DFT results

## monoclinic TeO2 (tellurium dioxide) (P21/c, No. 14)
HSE06 results
calculated smallest valence-to-conduction band separation at the same k-point: 3.25 eV
experiment: TeO2 (alpha-TeO2 (paratellurite), P41212): smallest direct gap = 3.79 eV (powder, diffuse reflectance spectroscopy)

## shannonite dilead oxycarbonate
r²SCAN+rVV10 results
pressure dependence of the mean index of refraction d⟨n⟩/dP: 38.09 10⁻³ per GPa
max. stress optical coefficient (SOC): 11.52 per TPa
maximum acousto-optic figure of merit M_2 for longitudinal waves: 90.2 10⁻¹⁵ s³/kg
maximum Brillouin figure of merit n⁷p²/(ρv): 744.2 10⁻⁹ m² s/kg

## AlRhO3 (P63/mmc)
HSE06 results
calculated band gap E_g: 3.9 eV

## HoAl3 (Pm-3m)
r²SCAN results
remark: 4f moments left out
magnetic moment per atom: 0.0 μB per atom